Simulation summary

LaRu2B2 (Fddd)
functional: r²SCAN
shear modulus: 58 GPa
Young's modulus: 158 GPa

PtZnSe2 (#131)
functional: r2SCAN+rVV10
shear modulus: 14 GPa
Young's modulus: 40 GPa

Al5O8 (#186)
functional: r²SCAN
shear modulus: 94 GPa
Young's modulus: 244 GPa

Ti2CrSi6 (C222)
functional: r²SCAN
shear modulus: 139 GPa
Young's modulus: 322 GPa

BiLi3O4 (#13)
functional: r2SCAN+rVV10
shear modulus: 51 GPa
Young's modulus: 128 GPa

NiAuAl (P4/nmm)
functional: r2SCAN+rVV10
shear modulus: 32 GPa
Young's modulus: 91 GPa

SnRbGeSiP3 (#87)
functional: r2SCAN+rVV10
shear modulus: 11 GPa
Young's modulus: 27 GPa

BaZrO3 (BZO) (#74)
functional: r²SCAN
shear modulus: 95 GPa
Young's modulus: 237 GPa
experiment: BaZrO3 (Pm-3m): shear modulus = 103 GPa, Young's modulus = 240.5 GPa (polycrystal, 96% dense, 298 K)

Pd2Os5 (#166)
functional: r²SCAN
shear modulus: 140 GPa
Young's modulus: 368 GPa

ScGaO3 (Pna21)
functional: r²SCAN
shear modulus: 71 GPa
Young's modulus: 187 GPa

Al4NiY (#63)
functional: r²SCAN
shear modulus: 66 GPa
Young's modulus: 163 GPa

Zr8Ga3Ge11BiTe (#38)
functional: r²SCAN
shear modulus: 74 GPa
Young's modulus: 180 GPa

Co2ZrLuSi2 (#11)
functional: r²SCAN
shear modulus: 90 GPa
Young's modulus: 223 GPa

RbLiO (P4/nmm)
functional: r2SCAN+rVV10
shear modulus: 24 GPa
Young's modulus: 57 GPa

Zr4O6(OH)4·H2O (#9)
functional: r²SCAN
shear modulus: 34 GPa
Young's modulus: 87 GPa

ReW2VO12 (#2)
functional: r²SCAN
shear modulus: 46 GPa
Young's modulus: 100 GPa

Pt2Ta (#62)
functional: r²SCAN
shear modulus: 91 GPa
Young's modulus: 245 GPa

ordered Cs0.5Rb0.5SnI3 (#31)
functional: r2SCAN+rVV10
shear modulus: 6 GPa
Young's modulus: 16 GPa

MoGdN3 (#15)
functional: r²SCAN
shear modulus: 40 GPa
Young's modulus: 101 GPa

IrPd7Bi2Sb6 (P-3m1)
functional: r²SCAN
shear modulus: 31 GPa
Young's modulus: 85 GPa

ordered Ta0.5Nb0.5Si2 (#180)
functional: r2SCAN+rVV10
shear modulus: 157 GPa
Young's modulus: 371 GPa

NbTiCN (#123)
functional: r²SCAN
shear modulus: 205 GPa
Young's modulus: 502 GPa
experiment: NbTiCN (alloy, Fm-3m): Young's modulus = 460 GPa (sound velocity)

LiMgMn2Te4 (I-4)
functional: r²SCAN
shear modulus: 4 GPa
Young's modulus: 11 GPa

Ni2Lu2O7 (#227)
functional: r2SCAN+U
shear modulus: 125 GPa
Young's modulus: 316 GPa

GeSi4As (#88)
functional: r2SCAN+D4
shear modulus: 57 GPa
Young's modulus: 137 GPa

Ba2La12PdTe13 (R-3)
functional: r2SCAN+rVV10
shear modulus: 25 GPa
Young's modulus: 66 GPa

Zn15Mg11Cu2Te27 (#160)
functional: r²SCAN
shear modulus: 19 GPa
Young's modulus: 50 GPa

Al3Co9Ti4 (#123)
functional: r²SCAN
shear modulus: 108 GPa
Young's modulus: 268 GPa

Ta3Ge (#86)
functional: r²SCAN
shear modulus: 83 GPa
Young's modulus: 220 GPa

Ta4Pd (Fmmm)
functional: r²SCAN
shear modulus: 54 GPa
Young's modulus: 150 GPa

Sc2ZrC2Bi2 (#160)
functional: r2SCAN+D4
shear modulus: 33 GPa
Young's modulus: 84 GPa

AgBi2O2(PO4) (P21)
functional: r2SCAN+rVV10
shear modulus: 21 GPa
Young's modulus: 58 GPa